First-principles data

Crystal, Space group, System, experimental value, Theory, Remark, Result
NaSb3O9, No. 191, -2% biaxial strain in the (0001) plane, -, PBE, -, lattice constant a 7.355 Å; lattice constant c 3.979 Å; density 4.741 g/cm³; mean distance to the nearest neighbour 2.008 Å; shortest distance from Na to its first shell of neighbours 2.514 Å; longest distance from Na to its first shell of neighbours 2.514 Å
ordered FeS0.5Se0.5, No. 129, "+3% biaxial strain in the (001) plane, other dimensions held", -, r2SCAN+rVV10, doubtful, density of states within about 0.2 eV of the Fermi level 0.583 states/eV per atom
GeFe2O4, No. 121, -, -, PBE, not the ground state, net moment 1.14 μB per atom
Zn4ZrSrSi4, No. 99, -, -, PBE, -, energy of formation -0.12 eV per atom
Zr3SiO8, No. 71, -, -, LDA, -, calculated band gap 2.39 eV
AlScYN3, No. 44, -, -, r2SCAN, -, volume 11.6 Å³ per atom
TaTiGeSi3, No. 21, "-4.5% biaxial strain in the (010) plane, other dimensions held", -, PET-OMat-S (machine-learned potential), -, "energy relative to the unstrained cell 94.24 meV/atom; mean in-plane stress, positive in tension -25.26 GPa"
cubic perovskite barium titanate, -, +0.5% uniaxial strain along [110], "unstrained BaTiO3 (cubic, Pm-3m): density = 6.02 g/cm³", PBEsol, -, density 6.133 g/cm³; mean distance to the nearest neighbour 2.154 Å; shortest distance from O to its first shell of neighbours 1.986 Å; longest distance from O to its first shell of neighbours 1.993 Å; mean transverse strain -0.116 %
4H-germanium, No. 194, -, -, PBE+rVV10L, -, lowest optical phonon at the zone centre (negative if imaginary) 45.42 cm⁻¹
HfO2 (hafnium oxide), No. 137, +1.6% uniaxial strain along [100], -, LDA, -, "energy relative to the unstrained cell 2.080 meV/atom; uniaxial stress, positive in tension 4.223 GPa"
TaRuSr2O6, No. 123, -0.8% biaxial strain in the (001) plane, -, PBEsol, -, net moment 0.10 μB per atom
CrMo2WN4, No. 164, -, -, SevenNet-0 (machine-learned potential), -, bulk modulus 313 GPa
cubic PbHfO3, Pm-3m, -, PbHfO3 (Pbam): volume = 14.12 Å³/atom (diffraction), r2SCAN, -, volume 14.1 Å³ per atom
Pb2ScNbO6 (lead scandium niobate), No. 123, -, -, BLYP, doubtful: it includes the strain energy of another functional's geometry, energy of formation -2.34 eV per atom
CdHg5Te6, P1, -, -, HSE06@PBE, -, calculated band gap 1.04 eV
PbHfSr2O6, No. 225, -, -, MACE-MPA-0+D3(BJ) (machine-learned potential), without LO-TO splitting, top optical phonon 794 cm⁻¹
beta-cristobalite silica, No. 227, +2.4% uniaxial strain along [111], -, LDA, -, "energy relative to the unstrained cell 6.063 meV/atom; uniaxial stress, positive in tension 4.780 GPa"
IrV2RuO6, R3, -, -, HSE06, doubtful, net moment 0.30 μB per atom
Zn2PdPt, No. 47, -, -, PET-OMAD-S (machine-learned potential), -, volume 13.8 Å³ per atom
YBe2N2Cl, No. 187, on the lattice of Be2ScN2Cl, -, PBEsol, -, mean electron mass 0.95 electron masses
B2NP, No. 156, -1% uniaxial strain along [1-100], -, LDA, -, lowest optical phonon at the zone centre (negative if imaginary) 270.3 cm⁻¹
2H-tin disulfide, No. 164, -, -, PET-OMat-S+D3(BJ) (machine-learned potential), -, volume 22.6 Å³ per atom
ZnMnSe2, No. 12, -, -, LDA, -, largest spin moment on one atom 4.450 μB
h-boron nitride, -, -2.4% uniaxial strain along [11-20], "unstrained BN (P63/mmc): a = 2.504, c = 6.66 Å; unstrained BN (hexagonal, P63/mmc): density = 2.3 g/cm³ (theoretical full density)", rev-vdW-DF2, -, lattice constant a 2.507 Å; lattice constant c 6.574 Å; density 2.338 g/cm³; mean distance to the nearest neighbour 1.431 Å; shortest distance from B to its first shell of neighbours 1.431 Å; longest distance from B to its first shell of neighbours 1.449 Å
ordered In0.5Ga0.5P0.5As0.5, No. 156, -, -, PBE, -, energy of formation -0.24 eV per atom
2H-WTe2, P63/mmc, -, WTe2 (Pmn21): Young's modulus = 149.1 GPa (monolayer), optB88-vdW, -, shear modulus (Hill average) 26.47 GPa; Young's modulus (Hill average) 64.18 GPa; elastic constant C11 124.1 GPa; elastic constant C12 28.57 GPa; elastic constant C13 10.64 GPa
HfMg7, No. 225, -, -, PBEsol, -, density of states within about 0.2 eV of the Fermi level 0.898 states/eV per atom
ZrHfMo2Si4, Pmm2, -, -, r2SCAN, -, energy of formation -0.35 eV per atom
wurtzite HgTe, P63mc, -, HgTe (F-43m): volume = 33.70 Å³/atom (diffraction), WC, -, volume 35.0 Å³ per atom
MgSnO3 (magnesium metastannate), No. 99, -, -, PBEsol, doubtful: it includes the strain energy of another functional's geometry, energy of formation -1.69 eV per atom
In6P3As2Sb, No. 115, at 4 GPa, -, PBEsol, -, volume 26.0 Å³ per atom
Sn2GePb5, P3m1, -, -, r2SCAN, -, density of states within about 0.4 eV of the Fermi level 0.241 states/eV per atom